First-principles data

## NbCoGa2 [P4/mmm], -3% uniaxial strain along [100]
HSE06 results
lowest q = 0 optical phonon frequency ν_opt (minus sign if imaginary): 114.7 cm-1

## TiSiO4 [P2/c]
PBEsol results
εs: 33.4
experiment: Ti0.5Si0.5O2 (alloy): static permittivity = 23 (sol-gel film calcined at 600 C, 0.5 kHz to 13 MHz, approximate)

## triclinic SrNa2SiS3Se [P1, #1], lattice parameters set to SrAg2SiS3Se values
PET-MAD-S 1.6 (machine-learned potential) results
lowest q = 0 optical phonon frequency ν_opt (minus sign if imaginary): 14.02 cm-1

## rhombohedral Ti2InN [R-3m, #166]
r2SCAN results
remark: without LO-TO splitting
highest Γ-point phonon frequency: 575 cm-1

## monoclinic ZrW2S5Se [Cm, #8], +2.25% (001) biaxial strain
rVV10 results
atomic volume: 21.4 Å^3/atom

## hexagonal RbLuTe2 [P63/mmc, #194]
PET-MAD-S 1.6 (machine-learned potential) results
elastic stiffness constant C44: 20.25 GPa
Poisson's ratio (Voigt–Reuss–Hill average): 0.225
polycrystalline longitudinal sound velocity: 3.141 km s⁻¹
polycrystalline transverse sound velocity: 1.872 km s⁻¹
Debye temperature from elastic wave velocities: 187.0 K

## rhombohedral bismuth(III) sulfide [R-3c, #167], uniaxial strain ε = +1.6% along [0001]
HSE06 results
atomic volume: 28.0 Å^3/atom
experiment: unstrained Bi2S3 (Pnma): volume = 25.11 Å³/atom (diffraction)

## orthorhombic Ti2HfC3 [Immm, #71]
HISS results
remark: without LO-TO splitting
highest Γ-point phonon frequency: 719 cm-1

## TaPt8 [I4/mmm], +0.8% uniaxial strain along [100]
PET-OMat-S (machine-learned potential) results
strain energy per atom: 0.659 meV atom⁻¹
applied uniaxial stress (σ > 0 for tension): 1.647 GPa

## Ni2B [I4/mcm], +1% biaxial strain in the (001) plane
PET-MAD-S 1.6 (machine-learned potential) results
strain energy per atom: 1.984 meV atom⁻¹
half-trace of the in-plane stress tensor (compression negative): 3.726 GPa

## orthorhombic Cu6SnWSe4S4 [Imm2, #44], +1.6% (010) biaxial strain
PET-OMat-S (machine-learned potential) results
lowest q = 0 optical phonon frequency ν_opt (minus sign if imaginary): 49.05 cm-1

## orthorhombic V2W2C3 [Imm2, #44]
HSE06 results
N(E) within ~0.2 eV of EF: 0.393 states/eV per atom

## Ag2In2SSe3 [C2]
HISS results
theoretical band gap Eg: 1.58 eV

## tetragonal TaNb2Rh3 [P4/mmm, #123]
HSE06 results
formation energy from the elements: -0.57 eV/atom

## tetragonal Ti4NiZn [P4/mmm, #123]
PET-OMat-S (machine-learned potential) results
atomic volume: 15.5 Å^3/atom

## ScInPbCl6 [P312]
LDA results
remark: doubtful: it relaxed to a cell whose proportions differ from the given one's by over 8%
lowest q = 0 optical phonon frequency ν_opt (minus sign if imaginary): -35.14 cm-1

## tetragonal Sn2GeSi [P-4m2, #115], -1.5% (001) biaxial strain
evGW@r2SCAN results
remark: doubtful
theoretical Eg^dir: 0.801 eV

## monoclinic Sr2Mg2Pd2SnGe3 [C2, #5]
PET-OMat-S (machine-learned potential) results
formation energy from the elements: -0.58 eV/atom

## Mg2AgGaTe4 [I-42m]
r2SCAN results
atomic volume: 32.2 Å^3/atom

## triclinic K3H3Br2ClI3 [P1, #1]
PBEsol results
electron effective mass: 0.37 m0

## monoclinic Ca2C3 [C2/m, #12]
HSE06 results
theoretical band gap Eg: 1.78 eV

## cubic CrCo3 [Pm-3m, #221]
r2SCAN results
calculated density: 9.315 g cm⁻³
average nearest-neighbor distance: 2.434 Å
unit-cell parameter a: 3.442 Å
average distance from the Cr site to its 12 nearest neighbors: 2.434 Å

## AlPGeS [P3m1]
HISS results
theoretical band gap Eg: 1.79 eV

## trigonal V2PdCuS4 [P-3m1, #164]
r2SCAN results
N(E) within ~0.2 eV of EF: 0.401 states/eV per atom